{"formula": "SnGeSb4Te8", "sg": "Cm", "xc": "MACE-MPA-0+D3(BJ) (machine-learned potential)", "G_H [GPa]": 16.39, "Young's modulus E in the Hill approximation [GPa]": 43.35}
{"formula": "tetragonal FePdSn4", "sg": "I422, tetragonal", "xc": "SevenNet-0 (machine-learned potential)", "G_H [GPa]": 12.83, "Young's modulus E in the Hill approximation [GPa]": 36.27, "stiffness matrix element C11 [GPa]": 87.85, "stiffness matrix element C12 [GPa]": 64.27, "stiffness matrix element C13 [GPa]": 56.50, "stiffness matrix element C33 [GPa]": 100.7}
{"formula": "GeSi3", "sg": "Cm", "xc": "r²SCAN", "G_H [GPa]": 66.30, "Young's modulus E in the Hill approximation [GPa]": 160.0, "polycrystalline Poisson's ratio ν (Hill average)": 0.207, "speed of sound (longitudinal, polycrystalline) [km s⁻¹]": 7.554, "transverse sound velocity v_t of the polycrystalline aggregate [km s⁻¹]": 4.593, "Debye temperature derived from elastic moduli [K]": 550.0}
{"formula": "antiperovskite Sr3PbO", "xc": "PBE+D3(BJ)", "remark": "doubtful", "G_H [GPa]": 36.08, "Young's modulus E in the Hill approximation [GPa]": 85.39, "stiffness matrix element C11 [GPa]": 86.81, "stiffness matrix element C12 [GPa]": 23.98, "stiffness matrix element C44 [GPa]": 39.58, "polycrystalline Poisson's ratio ν (Hill average)": 0.183}
{"formula": "Cd3HgTe3S", "sg": "Cm", "xc": "Stillinger-Weber (force field)", "G_H [GPa]": 21.03, "Young's modulus E in the Hill approximation [GPa]": 54.82, "highest Γ-point phonon frequency of the simulation cell [cm⁻¹]": 336.0, "ΔE_mix vs. Cm Cd3HgTe4 and Cm Cd3HgS4 [meV/atom]": 29.06, "polycrystalline Poisson's ratio ν (Hill average)": 0.303, "speed of sound (longitudinal, polycrystalline) [km s⁻¹]": 3.444}
{"formula": "SnSiC2", "sg": "P-4m2", "xc": "MACE-MPA-0+D3(BJ) (machine-learned potential)", "G_H [GPa]": 86.62, "Young's modulus E in the Hill approximation [GPa]": 219.2, "ΔE_mix vs. F-43m SiC and F-43m SnC [meV/atom]": 65.89, "polycrystalline Poisson's ratio ν (Hill average)": 0.265, "speed of sound (longitudinal, polycrystalline) [km s⁻¹]": 7.042, "transverse sound velocity v_t of the polycrystalline aggregate [km s⁻¹]": 3.982}
{"formula": "monoclinic CuAl4", "sg": "C2/m, monoclinic", "xc": "MACE-MPA-0 (machine-learned potential)", "G_H [GPa]": 19.30, "Young's modulus E in the Hill approximation [GPa]": 53.82, "polycrystalline Poisson's ratio ν (Hill average)": 0.394, "speed of sound (longitudinal, polycrystalline) [km s⁻¹]": 5.472, "transverse sound velocity v_t of the polycrystalline aggregate [km s⁻¹]": 2.288, "Debye temperature derived from elastic moduli [K]": 309.4}
{"formula": "orthorhombic TiVO4", "sg": "Pmc2_1, orthorhombic", "xc": "PET-OMat-S (machine-learned potential)", "G_H [GPa]": 25.64, "Young's modulus E in the Hill approximation [GPa]": 67.94, "polycrystalline Poisson's ratio ν (Hill average)": 0.325, "speed of sound (longitudinal, polycrystalline) [km s⁻¹]": 6.069, "transverse sound velocity v_t of the polycrystalline aggregate [km s⁻¹]": 3.092, "Debye temperature derived from elastic moduli [K]": 402.8}
{"formula": "monoclinic ordered RuGe0.5Si0.5", "sg": "P2_1, monoclinic", "xc": "GGA-PBEsol", "G_H [GPa]": 99.78, "Young's modulus E in the Hill approximation [GPa]": 258.7, "polycrystalline Poisson's ratio ν (Hill average)": 0.296, "speed of sound (longitudinal, polycrystalline) [km s⁻¹]": 6.083, "transverse sound velocity v_t of the polycrystalline aggregate [km s⁻¹]": 3.272}
{"formula": "triclinic In2Ga3AlAsP5", "sg": "P1, triclinic", "xc": "PET-MAD-S 1.6+D3(BJ) (machine-learned potential)", "G_H [GPa]": 40.83, "Young's modulus E in the Hill approximation [GPa]": 103.4, "highest Γ-point phonon frequency of the simulation cell [cm⁻¹]": 418.9, "ΔE_mix vs. C2 In2Ga3AlAs6 and C2 In2Ga3AlP6 [meV/atom]": 3.572, "polycrystalline Poisson's ratio ν (Hill average)": 0.266, "empirically estimated Vickers hardness [GPa]": 6.166}
{"formula": "Al2CS", "sg": "R-3m", "xc": "PET-OMAD-S (machine-learned potential)", "G_H [GPa]": 119.8, "Young's modulus E in the Hill approximation [GPa]": 284.9, "stiffness matrix element C11 [GPa]": 360.1, "stiffness matrix element C12 [GPa]": 56.15, "stiffness matrix element C13 [GPa]": 44.32, "stiffness matrix element C33 [GPa]": 362.9}
{"formula": "rhombohedral In4Ga4As4BiSb3", "sg": "R3m, rhombohedral", "xc": "GGA-PBEsol", "remark": "doubtful", "G_H [GPa]": 17.19, "Young's modulus E in the Hill approximation [GPa]": 46.47, "stiffness matrix element C11 [GPa]": 74.04, "stiffness matrix element C12 [GPa]": 53.68, "stiffness matrix element C13 [GPa]": 27.98, "stiffness matrix element C33 [GPa]": 101.1}
{"formula": "orthorhombic InGa3P2Sb2", "sg": "Fmm2, orthorhombic", "xc": "GGA-PBEsol", "remark": "doubtful", "G_H [GPa]": 33.60, "Young's modulus E in the Hill approximation [GPa]": 85.12, "polycrystalline Poisson's ratio ν (Hill average)": 0.267, "empirically estimated Vickers hardness [GPa]": 5.074, "speed of sound (longitudinal, polycrystalline) [km s⁻¹]": 4.532, "transverse sound velocity v_t of the polycrystalline aggregate [km s⁻¹]": 2.556}
{"formula": "InGaSeTe", "sg": "R3m", "xc": "PET-OMAD-S+D3(BJ) (machine-learned potential)", "G_H [GPa]": 20.10, "Young's modulus E in the Hill approximation [GPa]": 50.51, "stiffness matrix element C11 [GPa]": 74.13, "stiffness matrix element C12 [GPa]": 24.35, "stiffness matrix element C13 [GPa]": 16.72, "stiffness matrix element C33 [GPa]": 53.34}
{"formula": "tetragonal ordered InAs0.6Sb0.4", "sg": "I-4m2, tetragonal", "xc": "PET-OMAD-S (machine-learned potential)", "G_H [GPa]": 21.42, "Young's modulus E in the Hill approximation [GPa]": 55.80, "stiffness matrix element C11 [GPa]": 79.88, "stiffness matrix element C12 [GPa]": 23.30, "stiffness matrix element C13 [GPa]": 38.59, "stiffness matrix element C33 [GPa]": 63.28}
{"formula": "orthorhombic HfMoO5", "sg": "Pmc2_1, orthorhombic", "xc": "MACE-MPA-0 (machine-learned potential)", "G_H [GPa]": 14.10, "Young's modulus E in the Hill approximation [GPa]": 35.79, "highest Γ-point phonon frequency of the simulation cell [cm⁻¹]": 950.6, "polycrystalline Poisson's ratio ν (Hill average)": 0.270, "speed of sound (longitudinal, polycrystalline) [km s⁻¹]": 3.121, "transverse sound velocity v_t of the polycrystalline aggregate [km s⁻¹]": 1.753}
{"formula": "tetragonal La6In2CO", "sg": "P4/mmm, tetragonal", "xc": "MACE-MPA-0 (machine-learned potential)", "G_H [GPa]": 32.34, "Young's modulus E in the Hill approximation [GPa]": 81.83, "stiffness matrix element C11 [GPa]": 100.5, "stiffness matrix element C12 [GPa]": 35.78, "stiffness matrix element C13 [GPa]": 37.09, "stiffness matrix element C33 [GPa]": 102.1}
{"formula": "monoclinic Sc3InAlGaN6", "sg": "Cm, monoclinic", "xc": "GGA-PBEsol", "G_H [GPa]": 128.1, "Young's modulus E in the Hill approximation [GPa]": 319.6, "highest Γ-point phonon frequency of the simulation cell [cm⁻¹]": 679.0, "ΔE_mix vs. Cm Sc3InAl2N6 and Cm Sc3InGa2N6 [meV/atom]": 1.559, "polycrystalline Poisson's ratio ν (Hill average)": 0.247, "speed of sound (longitudinal, polycrystalline) [km s⁻¹]": 8.258}
{"formula": "hexagonal Zr3HfCr2N6", "sg": "P-62m, hexagonal", "xc": "MACE-MPA-0 (machine-learned potential)", "G_H [GPa]": 91.10, "Young's modulus E in the Hill approximation [GPa]": 234.2, "highest Γ-point phonon frequency of the simulation cell [cm⁻¹]": 602.3, "ΔE_mix vs. P-6m2 ZrHfN2 and P-6m2 ZrCrN2 [meV/atom]": -8.396, "polycrystalline Poisson's ratio ν (Hill average)": 0.286, "speed of sound (longitudinal, polycrystalline) [km s⁻¹]": 6.140}
{"formula": "rhombohedral MgScGaO4", "sg": "R3m, rhombohedral", "xc": "MACE-MPA-0 (machine-learned potential)", "G_H [GPa]": 63.46, "Young's modulus E in the Hill approximation [GPa]": 167.3, "stiffness matrix element C11 [GPa]": 241.6, "stiffness matrix element C12 [GPa]": 124.1, "stiffness matrix element C13 [GPa]": 104.9, "stiffness matrix element C33 [GPa]": 229.8}
{"formula": "cubic Fe3InC", "sg": "Pm-3m, cubic", "xc": "SevenNet-l3i5 (machine-learned potential)", "G_H [GPa]": 52.96, "Young's modulus E in the Hill approximation [GPa]": 148.7, "stiffness matrix element C11 [GPa]": 341.6, "stiffness matrix element C12 [GPa]": 215.2, "stiffness matrix element C44 [GPa]": 47.03, "polycrystalline Poisson's ratio ν (Hill average)": 0.404}
{"formula": "Sn14GeC", "sg": "F-43m", "xc": "PET-OMAD-S (machine-learned potential)", "G_H [GPa]": 17.42, "Young's modulus E in the Hill approximation [GPa]": 46.40, "highest Γ-point phonon frequency of the simulation cell [cm⁻¹]": 398.3, "ΔE_mix vs. P-43m Sn7Ge and P-43m Sn7C [meV/atom]": 13.17}
{"formula": "monoclinic Ta3NbN4O4", "sg": "Cm, monoclinic", "xc": "MACE-MPA-0 (machine-learned potential)", "G_H [GPa]": 63.97, "Young's modulus E in the Hill approximation [GPa]": 173.3, "highest Γ-point phonon frequency of the simulation cell [cm⁻¹]": 904.0, "ΔE_mix vs. C2/m TaNO and C2/m NbNO [meV/atom]": -3.815, "polycrystalline Poisson's ratio ν (Hill average)": 0.355, "speed of sound (longitudinal, polycrystalline) [km s⁻¹]": 6.153}
{"formula": "triclinic SnSiS2Se2", "sg": "P1, triclinic", "xc": "MACE-MPA-0 (machine-learned potential)", "G_H [GPa]": 10.49, "Young's modulus E in the Hill approximation [GPa]": 25.87, "highest Γ-point phonon frequency of the simulation cell [cm⁻¹]": 469.4, "ΔE_mix vs. P1 SiSSe and P1 SnSSe [meV/atom]": -20.52}
{"formula": "zinc-blende GaN", "sg": "F-43m", "xc": "PET-MAD-S 1.6 (machine-learned potential)", "G_H [GPa]": 110.2, "Young's modulus E in the Hill approximation [GPa]": 277.0, "stiffness matrix element C11 [GPa]": 273.8, "stiffness matrix element C12 [GPa]": 147.2, "stiffness matrix element C44 [GPa]": 159.8, "polycrystalline Poisson's ratio ν (Hill average)": 0.256, "observed": "C11 = 285 GPa (4.7 K, picosecond acoustics); GaN (F-43m): Young's modulus = 293 GPa (film, Berkovich nanoindentation), C12 = 149 GPa (film, 515 nm, 295 K, surface Brillouin scattering), C44 = 157.7 GPa (film, 515 nm, 295 K, surface Brillouin scattering); GaN (P63mc): shear modulus = 120 GPa (isotropic average), Poisson's ratio = 0.23 (biaxial strain, survey of literature data, x-ray lattice strain)"}
{"formula": "monoclinic In5Al3P3Sb5", "sg": "Pm, monoclinic", "xc": "SevenNet-l3i5 (machine-learned potential)", "G_H [GPa]": 20.03, "Young's modulus E in the Hill approximation [GPa]": 52.68, "highest Γ-point phonon frequency of the simulation cell [cm⁻¹]": 378.7, "polycrystalline Poisson's ratio ν (Hill average)": 0.315, "empirically estimated Vickers hardness [GPa]": 3.025, "speed of sound (longitudinal, polycrystalline) [km s⁻¹]": 3.981}
{"formula": "triclinic Cd8ZnHg3S2Se10", "sg": "P1, triclinic", "xc": "Stillinger-Weber (force field)", "G_H [GPa]": 29.21, "Young's modulus E in the Hill approximation [GPa]": 74.55, "highest Γ-point phonon frequency of the simulation cell [cm⁻¹]": 355.5, "ΔE_mix vs. Cm Cd4Hg2SSe5 and Cm Cd4Zn2SSe5 [meV/atom]": 0.481, "polycrystalline Poisson's ratio ν (Hill average)": 0.276, "speed of sound (longitudinal, polycrystalline) [km s⁻¹]": 3.893}
{"formula": "tetragonal ordered InAs0.5P0.5", "sg": "P-4m2, tetragonal", "xc": "GFN1-xTB (tight binding)", "G_H [GPa]": 18.42, "Young's modulus E in the Hill approximation [GPa]": 50.16, "ΔE_mix vs. F-43m InAs and F-43m InP [meV/atom]": -25.58, "polycrystalline Poisson's ratio ν (Hill average)": 0.361, "speed of sound (longitudinal, polycrystalline) [km s⁻¹]": 4.076, "transverse sound velocity v_t of the polycrystalline aggregate [km s⁻¹]": 1.899}
{"formula": "TaW2C3", "sg": "P-6m2", "xc": "PET-OMat-S (machine-learned potential)", "G_H [GPa]": 220.6, "Young's modulus E in the Hill approximation [GPa]": 545.0, "stiffness matrix element C11 [GPa]": 615.0, "stiffness matrix element C12 [GPa]": 184.6, "stiffness matrix element C13 [GPa]": 181.6, "stiffness matrix element C33 [GPa]": 774.3}
{"formula": "orthorhombic La3Rh3SnSb2", "sg": "Amm2, orthorhombic", "xc": "MACE-MPA-0 (machine-learned potential)", "G_H [GPa]": 33.86, "Young's modulus E in the Hill approximation [GPa]": 90.42, "highest Γ-point phonon frequency of the simulation cell [cm⁻¹]": 169.8, "ΔE_mix vs. P-62m LaRhSn and P-62m LaRhSb [meV/atom]": -5.060, "polycrystalline Poisson's ratio ν (Hill average)": 0.335, "speed of sound (longitudinal, polycrystalline) [km s⁻¹]": 3.979}
{"formula": "monoclinic WMo2S2Se4", "sg": "Cm, monoclinic", "xc": "PET-OMAD-S+D3(BJ) (machine-learned potential)", "G_H [GPa]": 47.47, "Young's modulus E in the Hill approximation [GPa]": 117.3, "polycrystalline Poisson's ratio ν (Hill average)": 0.235}
{"formula": "orthorhombic BaSrZrTiO6", "sg": "Pmmm, orthorhombic", "xc": "MACE-MPA-0 (machine-learned potential)", "G_H [GPa]": 89.08, "Young's modulus E in the Hill approximation [GPa]": 224.8, "highest Γ-point phonon frequency of the simulation cell [cm⁻¹]": 744.2, "polycrystalline Poisson's ratio ν (Hill average)": 0.262, "speed of sound (longitudinal, polycrystalline) [km s⁻¹]": 7.080, "transverse sound velocity v_t of the polycrystalline aggregate [km s⁻¹]": 4.021}